Relaxed structures from a DFT study of H on O's site in HfSiO4 (I41/amd)

They can include metastable forms and reference structures, such as a clean host or a free molecule. Learned potentials proposed many of the starting structures, and made any amorphous part.

A periodic cell (HHf16O63Si16, atomic moments summing to 0.6 μB), relaxed in r2SCAN with forces of up to 0.22 eV/Å left:
96
Lattice="6.5812 -6.5812 5.9708 6.5812 6.5812 5.9708 -6.5812 -6.5812 5.9708" pbc="T T T"
O -1.213 -1.634 2.618
O 1.206 -1.598 2.618
Si -0.004 -1.603 3.71
Hf 3.269 1.648 3.734
O 3.29 -0.432 4.146
O 3.29 -2.866 4.152
O 0.009 -2.836 4.784
O -0.019 -0.406 4.809
Hf 0.006 -4.918 5.22
Si 3.292 -1.646 5.228
O -4.495 -4.949 5.626
O -2.067 -4.926 5.64
O 2.09 -4.937 5.64
O 4.509 1.641 5.639
O 4.53 -4.985 5.652
O 2.074 1.648 5.654
O 4.51 -1.657 6.308
O 2.074 -1.635 6.303
Si -3.289 -4.934 6.716
Si 3.307 -4.938 6.725
Hf 6.58 -1.701 6.734
Hf -0.003 -1.636 6.703
Si 3.296 1.646 6.721
Hf 6.588 4.885 6.668
H 6.734 -6.168 6.937
O 0.003 -6.144 7.123
O 6.57 -3.854 7.117
O 0.004 -3.712 7.12
O 6.579 0.398 7.139
O 6.592 2.839 7.119
O -3.303 -6.152 7.793
O 3.315 -6.143 7.818
O -3.293 -3.719 7.795
O 3.284 -3.712 7.791
O 3.303 0.429 7.799
O 3.303 2.868 7.795
Hf -3.29 -8.222 8.209
Hf 3.29 -8.219 8.216
Si -0.005 -4.928 8.204
Hf 3.287 -1.649 8.213
Si 6.586 1.623 8.208
Si 6.526 -5.033 8.279
O -1.218 -8.226 8.63
O 1.216 -8.222 8.631
O -1.222 -1.656 8.616
O 5.367 -1.677 8.628
O 7.791 -1.675 8.621
O 1.214 -1.644 8.618
O -1.224 -4.938 9.28
O 1.208 -4.935 9.286
O 7.795 -4.893 9.326
O 7.799 1.645 9.292
O 5.369 1.652 9.285
O 5.333 -4.771 9.391
Si -0.002 -8.228 9.708
Hf 3.289 -4.923 9.729
Si -0.005 -1.659 9.689
Si 6.582 -1.647 9.71
Hf 3.302 1.647 9.701
Hf 9.871 1.639 9.706
O 3.292 -9.441 10.114
O 3.295 -7.007 10.124
O 3.265 -2.852 10.12
O 9.878 -2.86 10.125
O 3.306 -0.422 10.114
O 9.86 -0.432 10.111
O 0.001 -9.444 10.791
O -0.005 -7.02 10.79
O -0.004 -2.877 10.774
O 6.604 -2.828 10.825
O -0.015 -0.451 10.779
O 6.581 -0.411 10.769
Hf 0.024 -11.525 11.158
Si 3.286 -8.228 11.197
Hf -0.005 -4.966 11.185
Hf 6.571 -4.905 11.214
Si 3.293 -1.636 11.194
Si 9.872 -1.639 11.196
O 2.062 -4.941 11.616
O 4.497 -4.935 11.653
O 2.067 -8.241 12.274
O 4.502 -8.227 12.275
O 2.071 -1.637 12.265
O 4.505 -1.641 12.278
O 8.666 -1.628 12.287
O 11.099 -1.624 12.265
Si 3.27 -4.937 12.706
Hf 6.583 -1.633 12.693
O 6.58 -6.151 13.103
O 6.583 -3.71 13.114
O 3.265 -6.157 13.778
O 3.265 -3.715 13.778
Hf 3.287 -8.234 14.179
Si 6.579 -4.936 14.176
O 5.36 -4.94 15.25
O 7.803 -4.94 15.248
